DFT results

elpasolite Cl$_6$Cs$_2$LiY (#225) (-0.8% uniaxial strain along [001]) was studied in HSE06@PBE, where its computed band gap equals 6.55 eV. Measurements on unstrained Cl6Cs2LiY (Fm-3m) find a band gap of 7.5 eV (estimate from optical spectroscopy).

Within GGA-PBE, Au$_3$PdSn (#156) is found to have a computed band gap of 0.00 eV.

Within GW (G₀W₀@PBE), BiInSe$_2$Te (#160) is found to have a computed band gap of 0.65 eV.

Within PBE0, Al$_3$GaO$_6$ (#146) is found to have a computed band gap of 7.15 eV. Experiment gives Al3GaO6 (alloy, R-3c) a band gap of 7.88 eV (film, XPS energy-loss onset).

Mn2Co3Pd3 (P-4m2) was studied in revTPSS, where its computed band gap equals 0.00 eV.

Within DFT-LDA, O$_6$Pb$_2$SnZr (#160) (at 2.5 GPa) is found to have a computed band gap of 2.93 eV.

Within GGA-PBE, AlNbO$_6$Pb$_2$ (#25) (on the lattice of Pb2ScNbO6) is found to have a computed band gap of 2.18 eV.

AlTaO4 (Pbcn) (+1% biaxial strain in the (001) plane, other dimensions held) was studied in HSE, where its computed band gap equals 4.87 eV.